| formula | space group | case | functional | volume [Å³/atom] | observed |
|---|---|---|---|---|---|
| CaRuO4 | I41/amd | -3% biaxial strain in the (001) plane | MACE-MPA-0 (machine-learned potential) | 14.8 | - |
| Nb2Ni2GeSi | Pmc2_1 | - | r²SCAN | 13.8 | - |
| C8H18N2O4 | C2/m | pressure: 3 GPa | r²SCAN+D3(BJ) | 7.0 | C8H18N2O4 (C2/m) at ambient pressure: volume 8.38 Å³/atom (298 K, diffraction) |
| V2Ta5 | I4/mmm | - | MACE-MPA-0 (machine-learned potential) | 17.0 | - |
| YNiGeSi | Cmcm | - | GGA-PBEsol | 16.5 | - |
| VW2Si6 | Immm | +0.8% [100] uniaxial strain | GGA-PBEsol | 13.2 | - |
| PdCo3SiGe3 | Cm | (100) in-plane biaxial strain of -1.6% | r²SCAN+rVV10 | 13.2 | - |
| Na2InH5 | P4/mmm | - | SCAN | 14.5 | - |
| FePd2Zn | I4/mmm | parallel spin configuration | r²SCAN | 13.9 | - |
| CI3F | Pnma | pressure: 4.5 GPa | MACE-MPA-0+D3(BJ) (machine-learned potential) | 26.0 | - |
| BaSrZr2O6 | R3m | at 15 GPa | r²SCAN | 13.5 | - |
| enargite-type copper selenophosphate | - | - | PET-OMat-S (machine-learned potential) | 21.0 | volume 20.39 Å³/atom (diffraction) |
| AgSn2InTe4 | P2/m | (100) in-plane biaxial strain of +3% | GGA-PBEsol | 28.7 | - |
| Cd3S2Se | R3m | - | Stillinger-Weber (force field) | 25.8 | - |
| epsilon-cobalt monosilicide | - | -1% [111] uniaxial strain | HSE | 10.3 | - |
| In4P2BiSb | Pmm2 | -0.5% [100] uniaxial strain | PBEsol+D3(BJ) | 29.9 | - |